First-principles data

cubic gallium(III) antimonide (biaxially strained by -3% in the (111) plane) was studied in DFT-PBE (remark: without LO-TO splitting), where its top optical phonon equals 225 cm-1. Measurements on unstrained GaSb (zinc blende, F-43m) find a highest zone-centre phonon of 225.6 cm⁻¹ (Raman scattering). Within DFT-PBEsol, AgAu$_{2}$In in F$\bar{4}$3m is found to have a density of 14.25 g/cm³, a mean distance to the nearest neighbour of 2.858 Å, a lattice constant a of 6.599 Å and a mean distance from the In site to its 8 nearest neighbours of 2.858 Å. Ga$_{5}$AlAs$_{6}$ in P3m1 was studied in DFT-PBEsol, where its volume equals 23.0 Å³/atom. A sheet of GeSSe was studied in DFT-PBE (remark: doubtful), where its electron affinity equals 5.54 eV. Within DFT (LDA), B$_{6}$N$_{3}$AsP$_{2}$ in Cm (biaxially strained by +1% in the (001) plane) is found to have a density of states within about 0.4 eV of the Fermi level of 0.032 states/eV per atom. Al3SbAs2 in P3m1 was studied in DFT-PBE, where its calculated smallest direct gap equals 0.509 eV. Within DFT-PBEsol, layered perovskite Li$_{2}$La$_{2}$Ti$_{3}$O$_{10}$ (under 12 GPa) is found to have a lattice constant a of 3.808 Å, a lattice constant c of 24.18 Å, a density of 5.639 g/cm³, a mean distance to the nearest neighbour of 1.939 Å, a shortest distance from Li to its first shell of neighbours of 1.927 Å and a longest distance from Li to its first shell of neighbours of 1.927 Å. Experiment gives Li2La2Ti3O10 (I4/mmm) at ambient pressure a = 3.83, c = 26.56 Å (powder X-ray diffraction). SiGe in P3m1 was studied in GFN1-xTB (tight binding), where its calculated band gap equals 0.32 eV. In experiments on Si0.5Ge0.5 (alloy, amorphous), the optical gap is 1.45 eV (film, hydrogenated a-Si,Ge:H, about 50 at.% Ge, glow discharge, Tauc plot). Within rev-vdW-DF2, SnHgS2 in R3m is found to have a hole mass (harmonic mean over directions) of 0.778 m_e, a shear modulus (Hill average) of 7.95 GPa, a Young's modulus (Hill average) of 22.14 GPa, an elastic constant C11 of 39.99 GPa and an elastic constant C12 of 28.69 GPa. Within DFT (r2SCAN), cubic caesium hexafluoroaluminate in Fm$\bar{3}$m (uniaxial [110] strain of +1%, laterally clamped) is found to have an energy relative to the unstrained cell of 0.356 meV/atom and a uniaxial stress, positive in tension of 0.516 GPa. Within PET-OMat-S (machine-learned potential), InWO$_{3}$ in Pm$\bar{3}$m (uniaxial [001] strain of +1.5%, laterally clamped) (remark: without LO-TO splitting) is found to have a top optical phonon of 487 cm-1. A 2D sheet of TaTe$_{2}$ (tantalum(IV) telluride) (+1.5% in-plane biaxial strain) was studied in DFT (r2SCAN) (remark: without LO-TO splitting), where its top optical phonon equals 200 cm-1.